BaSe (P6₃/mmc, no. 194) by PET-OMat-S (machine-learned potential) -> V/N 37 A^3/atom; vs expt.: BaSe (Fm-3m): volume = 35.94 Å³/atom (diffraction)
SnCd₂O₄ (C2/m, no. 12) by HSE -> E_form -1.3 eV atom⁻¹